Calculated properties

RhAlF6 (R-3); SCAN+rVV10; calculated E_gap 2.70 eV
La4Y2SnSiC2 (I4/mmm); HISS; mean atomic volume 26.2 Å³ per atom
NaScAg2Cl6 (R3); r2SCAN+rVV10; mean atomic volume 23.3 Å³ per atom
CaNbNO2 (P4mm); GGA-PBEsol; bulk elastic modulus 101 GPa
ZrNi4Ga (F-43m); HSE; mean atomic volume 12.7 Å³ per atom
Lu2CS (P63/mmc); GGA-PBEsol; bulk elastic modulus 119 GPa
Rb4ZnP2 (R-3m); MACE-MPA-0 (machine-learned potential); stiffness matrix element C44 3.71 GPa; Hill-averaged Poisson ratio 0.318; polycrystalline longitudinal sound velocity 2.894 km s⁻¹; v_t (polycrystal) 1.496 km s⁻¹; Debye temperature derived from elastic moduli 147.0 K
IrRhHgGa (F-43m); GGA-PBEsol (remark: without LO-TO splitting); highest optical phonon frequency at Γ 180 cm⁻¹
Ta2NbSi2C5 (P3m1); OFR2; density of states N(E) averaged over approximately E_F ± 0.2 eV 0.406 states/eV per atom
Mg3Si2 (P4/mbm); DFT-LDA; mean atomic volume 18.3 Å³ per atom
LaLuS3 (Pnma); GGA-PBEsol; mean atomic volume 23.4 Å³ per atom
dicalcium cuprate (Ca2CuO3) (Immm), uniaxial [100] strain of -3%; PBEsol+DMFT; largest long-lived d-shell local moment in the paramagnetic state 0.754 μ_B; largest instantaneous d-shell magnetic moment 0.906 μ_B
Au2Ag2In (C2/m); SevenNet-l3i5 (machine-learned potential) (remark: without LO-TO splitting); highest optical phonon frequency at Γ 132 cm⁻¹
Mo4ZnAlC2 (P-6m2); PET-MAD-S 1.6 (machine-learned potential); mean atomic volume 13.4 Å³ per atom
ZnAl2O4 spinel (Fd-3m); r2SCAN+D3(BJ) (remark: without LO-TO splitting); highest optical phonon frequency at Γ 789 cm⁻¹ [experiment: highest zone-centre phonon = 758 cm⁻¹ (single crystal, Raman)]
ScIn3Bi2O4 (Amm2); r2SCAN+rVV10; density of states N(E) averaged over approximately E_F ± 0.4 eV 0.222 states/eV per atom